First-principles data

HSE06+D3 run on CdI2-type SiS2 in P-3m1, -0.5% uniaxial strain along [11-20] (remark: without LO-TO splitting) finished: highest optical phonon frequency at Γ = 598 cm-1; vs experiment: unstrained SiS2 (bulk chain structure of edge-sharing tetrahedra, Ibam): highest zone-centre phonon 630 cm⁻¹ (Raman)